Computed values

HSE06 gives Zn$_{17}$Rb$_{12}$GeS$_{24}$ [C2, #5] a computed band gap of 2.90 eV.
DD-r²SCANH with spin-orbit coupling gives WAl$_2$O$_6$ [Pnma, #62] an excess of the least direct gap over the band gap by DD-r2SCANH of 0.00 eV.
r2SCAN predicts that the Ba$_9$Ge$_3$N$_{10}$(0001) surface [P6$_3$/m, #176] has a surface energy of 0.37 J/m2.
r2SCAN gives the Ta$_7$HfCu$_8$O$_{24}$(001) surface [P2, #3] a surface energy of 0.84 J/m2.
r2SCAN gives the IrAl$_4$F$_{15}$(11-20) surface [R-3c, #167] a surface energy of 1.13 J/m2.
r2SCAN gives In$_2$Si$_2$O$_7$ [Fd-3m, #227] a volume of 9.5 Å³/atom. Experiment gives In2Si2O7 (C2/m) a volume of 11.89 Å³/atom (300 K, diffraction).
r2SCAN gives monoclinic Nb$_6$C$_5$ a density of 7.66 g/cm³, an energy above competing phases of 63 meV/atom, a cohesive energy of 7.61 eV/atom and a states at Fermi level of 0.39 per eV per atom.
r2SCAN gives NaCl-type AgF an elongation of the equilibrium shape of 1, a flatness of the equilibrium shape of 1, a mean surface energy of the equilibrium shape of 0.38 J/m², a formation energy of a 5 nm particle of -1.104 eV per atom and a sphericity of the equilibrium shape of 0.97.
r²SCAN+rVV10 gives LiIn2AsTe2 [I-4m2] a volume of 30.9 Å³/atom.
the study of a defect (r²SCAN, against HSE06's band edges, with one trapped carrier's self-interaction removed) predicts that O vacancy in inverse spinel Mg2TiO4 [Imma] has a defect's formation energy in mid-gap, under the growth that favours it of -1.35 eV.
r²SCAN+rVV10 gives PdSiSe3 [Pnnm] a computed band gap of 0.69 eV.
r2SCAN gives Hf$_{12}$MgN$_6$S$_{12}$ [C2/m, #12] (spin-paired calculation) a computed band gap of 0.00 eV.
r2SCAN gives Co$_2$Ta$_3$Sb$_2$ [I4/mmm, #139] a bulk modulus of 50 GPa.
PBEsol gives Cu$_2$PaSi$_2$ [I4/mmm, #139] (compare: elements) a volume in PBEsol of 15.30 Å³ per atom, a formation energy in PBEsol of -0.486 eV per atom and a largest moment on an atom in PBEsol of 0.00 μB.
r²SCAN+rVV10 predicts that the Ga$_3$Co(001) surface [P4$_2$/mnm, #136] (spin-paired calculation) has a surface energy of 1.42 J/m2.
DD-r²SCANH with spin-orbit coupling gives Al$_4$ZnAs$_4$Te [I-4, #82] an excess of the least direct gap over the band gap by DD-r2SCANH of 0.46 eV.